With PBE+D3(BJ), we obtain for BiSbSe$_2$Te (space group R3m) (+0.75% biaxial strain in the (0001) plane) a calculated smallest direct gap of 0.329 eV. Experimentally, unstrained BiSbSe2Te (tetradymite solid solution, R-3m) has a band gap of 0.3 eV (77 K, scanning tunneling spectroscopy). Calculations on InSbNi$_2$O$_6$ (space group R3) with HSEsol yield a calculated smallest direct gap of 2.559 eV and a largest spin moment on one atom of 1.678 μB. Measurements on it find an ordered moment of 1.89 μB (trigonal corundum-related Ni3TeO6 type, for Ni, 1.7 K, neutron powder diffraction). With HSE06@PBE, we obtain for CdZnS$_2$ (space group P$\bar{4}$m2) (-1% biaxial strain in the (110) plane) a calculated smallest direct gap of 2.339 eV. With HSE06 hybrid DFT, we obtain for Ba2BiTaO6 (space group Pmm2) a calculated smallest direct gap of 3.196 eV. When Ba2BiTaO6 (R-3) is measured, the band gap is 3.2 eV (film, 40 nm, optical absorption).